crystal & space group & system & theory & remark & net spin moment [μ_B/atom] & expt. \\
\hline
Cr$_6$HfN$_8$Zr & Fmmm, orthorhombic & lattice parameters set to HfZrTi$_6$N$_8$ values & r²SCAN & - & 1.09 & - \\
Sr4TiRuO8 & Cmmm & - & PBEsol & - & 0.14 & - \\
monoclinic NaNiO$_2$ & - & ε$_{biax}$ = -1.5% in the (001) plane & r2SCAN+rVV10 & - & 0.25 & - \\
InNi$_4$U & F$\bar{4}$3m, cubic & +1.5% strain applied along the [110] axis & LDA & - & 0.00 & - \\
UFeGa5 & P4/mmm & - & PBEsol & - & 0.16 & - \\
Mg3CoO6 & R-3 & on the lattice of Mg3IrO6 & HSE06 & - & 0.30 & - \\
CoFe$_2$Ni$_3$Pt$_2$ & Pmmm, orthorhombic & -2.25% strain applied along the [100] axis & LDA & - & 1.25 & - \\
AlFeLa$_2$O$_6$ & P4/mmm, tetragonal & - & r²SCAN & - & 0.50 & - \\
Pr$_2$S$_2$Te & I4/mmm, tetragonal & - & HSE06 & - & 0.80 & - \\
FeCoIn & I4mm & - & HSE06 & - & 1.60 & - \\
CsO$_2$Sm & R$\bar{3}$m, rhombohedral & - & PBEsol & - & 1.25 & - \\
FePt4Ni2Pd & Pm & - & r²SCAN & - & 0.82 & - \\
HfN$_4$VW$_2$ & R3m, rhombohedral & - & r2SCAN-L & - & 0.11 & - \\
CrHfN$_7$Nb$_5$ & I4mm, tetragonal & - & PBEsol & - & 0.14 & - \\
Co$_4$Fe$_8$GaGe$_3$ & P$\bar{4}$3m, cubic & - & HISS & - & 1.91 & - \\
V2Si2O7 & Fd-3m & - & r²SCAN & - & 0.36 & - \\
Ti5VAlC3 & R3m & -1% uniaxial strain along [0001] & r²SCAN & - & 0.10 & - \\
CrSn2 & P6222 & - & r2SCAN+SOC & - & 1.04 & - \\
AlCo$_2$Ni & Fm$\bar{3}$m, cubic & +1.6% strain applied along the [111] axis & vdW-DF-C09 & - & 0.56 & - \\
CoFe$_3$ & P2/m, monoclinic & - & LDA (VWN) & - & 2.24 & Fe0.75Co0.25 (alloy, Im-3m): saturation moment per atom = 2.45 μB (magnetization) \\
IrMnPt$_6$ & I4/mmm, tetragonal & - & HSEsol & - & 0.00 & - \\
Ag$_3$NpO$_4$ & Fmmm, orthorhombic & - & PBEsol & - & 0.22 & - \\
Hf$_2$S$_5$TeV & P3m1, trigonal & lattice parameters set to Hf$_2$TaS$_5$Te values & r²SCAN & - & 0.13 & - \\
L12 CrPt3 & Pm-3m & +3% biaxial strain in the (110) plane & r²SCAN & - & 0.74 & unstrained Cr0.25Pt0.75 (Pm-3m): saturation moment per atom = 0.63 μB (spontaneous magnetization) \\
Cr$_2$FeS$_4$ & Fd$\bar{3}$m, cubic & +0.5% strain applied along the [001] axis & PBEsol & - & 0.29 & unstrained Cr2FeS4 (spinel, Fd-3m): saturation moment per atom = 0.214 μB \\
Cr3Hf2Ta3C8 & P2/m & +3% uniaxial strain along [001] & HISS & - & 0.50 & - \\
LiNi2 & Pnma & on the lattice of MgNi2 & r2SCAN+rVV10 & - & 0.36 & - \\
perovskite CrO$_3$Y & - & uniaxial ε_[100] = +1.6%, ε$_⊥$ = 0 & r2SCAN+rVV10 & not the ground state & 0.60 & - \\
CePbZn & P6$_3$/mmc, hexagonal & - & HSE06 & - & 0.38 & - \\
CoCu$_3$Sc$_4$ & P4/mmm, tetragonal & (001)-plane biaxial strain: -3.6%, cell clamped out of plane & PBEsol & doubtful & 0.03 & - \\
MgNiPt$_2$ & P4/mmm, tetragonal & antiferromagnetic order between adjacent (100) planes & HSE06 & - & 0.00 & - \\
CoF$_3$K & P4/mmm, tetragonal & +1.5% strain applied along the [001] axis & r²SCAN & - & 0.00 & - \\